First-principles data

## WMo2VSe8 [P-6m2], +1% biaxial strain in the (0001) plane
PBE+D3(BJ) results
calculated VBM–CBM gap: 0.00 eV

## SnCu2P2Cl2 [Fmm2], +2.4% uniaxial strain along [001]
PBE+D3(BJ) results
cell length a: 6.137 Å
length of lattice vector b: 7.759 Å
c-axis length: 12.27 Å
density: 4.306 g/cc
mean nearest-neighbour distance: 2.334 Å
shortest P–X distance (X in the first shell): 2.129 Å

## ilmenite-type MnCoO3, -0.8% biaxial strain in the (0001) plane
LDA results
remark: not the ground state
net magnetic moment μ: 1.20 μ_B/atom
experimental value: unstrained MnCoO3 (ilmenite, R-3): saturation moment per atom 0.144 μB (extrapolated to 0 K and infinite field)

## Li4H3O3Br [P21/m]
MACE-MPA-0 (machine-learned potential) results
atomic volume: 12.9 Å³ per atom
experimental value: volume 12.19 Å³/atom (diffraction)

## Co2NiAg [P3m1], -1% uniaxial strain along [0001]
PET-OMat-S (machine-learned potential) results
atomic volume: 12.6 Å³ per atom

## TiSiO4 [C2]
MACE-MPA-0 (machine-learned potential) results
enthalpy of formation: -3.05 eV/atom

## delafossite AlAuO2 [R-3m]
SevenNet-0 (machine-learned potential) results
elastic stiffness coefficient c44: 26.19 GPa
Poisson's ratio (Voigt–Reuss–Hill average): 0.354
polycrystalline longitudinal sound velocity: 5.248 km/s
transverse elastic wave velocity in the polycrystal: 2.492 km/s
Debye temperature from elastic constants: 369.6 K

## ordered Sn0.5Si0.5O2 [Cmmm], +1% uniaxial strain along [001]
HSE06@PBE results
calculated smallest valence-to-conduction band gap at the same k-point: 3.612 eV

## NbTa2HfC4 [R3m]
PET-MAD-S 1.6 (machine-learned potential) results
VRH shear modulus G: 154.4 GPa
E_VRH: 384.3 GPa
elastic stiffness coefficient c11: 453.1 GPa
elastic stiffness coefficient c12: 132.3 GPa
elastic stiffness coefficient c13: 174.4 GPa
elastic stiffness coefficient c33: 385.3 GPa

## GeNBr, nanosheet
r2SCAN results
conduction band minimum below the vacuum level: 4.88 eV

## BiTaCs2S6 [Fm-3m]
RPBE results
calculated VBM–CBM gap: 0.00 eV

## Hf2TiN2O [I4/mmm], at 8 GPa
PBEsol results
atomic volume: 10.5 Å³ per atom

## Ba2PCl [R-3m], -1.6% uniaxial strain along [11-20]
PBEsol results
calculated VBM–CBM gap: 0.96 eV

## SnCr3N [R-3m]
MS2 results
net magnetic moment μ: 0.00 μ_B/atom

## Al4RuCuNbTi [P-4m2], +3% uniaxial strain along [100]
PBE results
atomic volume: 15.4 Å³ per atom

## silver sulfate [Fddd], on the lattice of Na2SO4
PBEsol results
CBM effective mass: 0.43 m₀

## CSi3 [P3m1], +1.8% shear strain between [0001] and [1-100]
PET-OMAD-S (machine-learned potential) results
E_strained − E_unstrained: 1.070 meV per atom
stress in shear: 1.196 GPa

## indium monosulfide [I4/mcm]
PET-OMAD-S (machine-learned potential) results
enthalpy of formation: -0.45 eV/atom
experimental value: InS (Pnnm): formation enthalpy -33.6 kcal/mol, or -0.729 eV/atom (298 K, combustion calorimetry)

## Be2LiBO3F2 [R32]
r2SCAN+D3(BJ) results
CBM effective mass: 0.65 m₀

## Nb2S5 [Pmm2]
MACE-MPA-0 (machine-learned potential) results
remark: without LO-TO splitting
highest optical phonon frequency at Γ: 370 cm⁻¹

## MgAgAs-type NiErSb
PBEsol results
Fermi-surface average of v_F: 0.961 10⁵ m/s
highest spin moment of any atom: 2.631 μB

## MnRuPtGa [F-43m]
PBE results
net magnetic moment μ: 1.01 μ_B/atom

## sodium hydride [Fm-3m]
rev-vdW-DF2 results
atomic volume: 13.9 Å³ per atom
experimental value: volume 14.53 Å³/atom (diffraction)

## Sn4PbTe5 [I4/mmm]
PET-OMAD-S (machine-learned potential) results
atomic volume: 31.5 Å³ per atom

## stishovite (silica) [P42/mnm]
PW91 results
atomic volume: 8.0 Å³ per atom
experimental value: volume 7.75 Å³/atom (diffraction)

## 3C-gallium phosphide, on the lattice of AlP
GW (G0W0@PBE) results
calculated VBM–CBM gap: 2.23 eV
experimental value: GaP (F-43m): band gap 2.24 eV (p-type)

## RuRhCo [Imm2]
PBE results
atomic volume: 12.9 Å³ per atom

## TiHfPb2O6 [P4/mmm]
PBE results
atomic volume: 13.5 Å³ per atom

## cubic barium zirconate, at 6 GPa
PBEsol results
atomic volume: 14.4 Å³ per atom
experimental value: BaZrO3 (Pm-3m) at ambient pressure: volume 14.73 Å³/atom (diffraction)

## CdI2-type vanadium(II) chloride
r2SCANh results
remark: not the ground state
net magnetic moment μ: 1.00 μ_B/atom

## rubidium hexafluoroarsenate [R-3]
LDA results
CBM effective mass: 0.82 m₀

## MnSiN2 [Pna21], +3.6% biaxial strain in the (001) plane
SevenNet-0 (machine-learned potential) results
atomic volume: 11.6 Å³ per atom
experimental value: unstrained MnSiN2 (Pna21): volume 10.89 Å³/atom (diffraction)